First-principles data

1. trigonal Mg3Bi2: DFT-LDA K0 43 GPa; vs lab value: bulk modulus 37 GPa (trigonal CaAl2Si2-type, 300 K, equation of state fit to powder XRD)
2. wurtzite CdTe (space group P63mc): Stillinger-Weber (force field) cell volume per atom 34.0 Å³ per atom; vs lab value: CdTe (F-43m): volume 34.01 Å³/atom (diffraction)
3. cubic CeOTe (space group F-43m): r2SCAN+D3(BJ) hole effective mass (harmonic mean over directions) 1.263 m₀
4. zinc-blende InAs (space group F-43m), +2% biaxial strain in the (001) plane: GFN1-xTB (tight binding) (remark: without LO-TO splitting) maximum zone-center phonon frequency (no LO-TO splitting) 225 cm-1; vs lab value: unstrained InAs (F-43m): highest zone-centre phonon 216.3 cm⁻¹ (Raman line scan)
5. NiGe (space group Pnma), on the lattice of PtGe: LAK D(E) averaged from about 0.4 eV below to about 0.4 eV above EF 0.400 states/eV per atom
6. Cd2SSe (space group P-4m2): DFT (r2SCAN) (remark: without LO-TO splitting) maximum zone-center phonon frequency (no LO-TO splitting) 250 cm-1
7. orthorhombic W2MoO9 (space group Cmmm), ε_biax = +2.25% in the (001) plane, all other strains zero: DFT (PBE) (remark: doubtful: the gap is so narrow that the bands may be inverted) hole effective mass (harmonic mean over directions) 1.960 m₀
8. cubic GaSe (space group Fm-3m): PBE+D3(BJ) cell volume per atom 20.3 Å³ per atom; vs lab value: GaSe (P63/mmc): volume 24.13 Å³/atom (diffraction)
9. cubic Ti2B (space group Fd-3m): DFT (PBEsol) density ρ 4.180 g cm⁻³, average nearest-neighbor distance 2.178 Å, unit-cell edge length a 8.782 Å, mean B-site bond distance (CN = 6) 2.178 Å
10. M'-type YTaO4, ε_biax = -3.6% in the (001) plane, all other strains zero: PET-OMat-S (machine-learned potential) strain energy 33.98 meV/atom, mean biaxial stress (tension positive) -13.43 GPa
11. CuBr2 (space group C2/m), -0.8% biaxial strain in the (001) plane: r2SCAN+D3(BJ) D(E) averaged from about 0.2 eV below to about 0.2 eV above EF 0.686 states/eV per atom, mean Fermi velocity ⟨vF⟩ 3.403 10⁵ m/s, strain energy 0.721 meV/atom, mean biaxial stress (tension positive) -0.530 GPa
12. tetragonal perovskite LiLaTi2O6: DFT (r2SCAN) density ρ 4.825 g cm⁻³, average nearest-neighbor distance 2.079 Å, unit-cell edge length a 3.853 Å, c lattice constant 7.825 Å, mean Li-site bond distance (CN = 12) 2.796 Å
13. NaZn4Bi2 (space group R-3m): MACE-MPA-0 (machine-learned potential) (remark: without LO-TO splitting) maximum zone-center phonon frequency (no LO-TO splitting) 157 cm-1
14. rutile WO2 (space group P42/mnm): WC cell volume per atom 11.0 Å³ per atom; vs lab value: WO2 (P21/c): volume 11.09 Å³/atom (diffraction)
15. hexagonal Pd6Ge2Si (space group P-6): PET-MAD-S 1.6 (machine-learned potential) K0 156 GPa
16. orthorhombic W2MoSi6 (space group C222), biaxially strained by +0.5% in the (001) plane: rev-vdW-DF2 cell volume per atom 13.6 Å³ per atom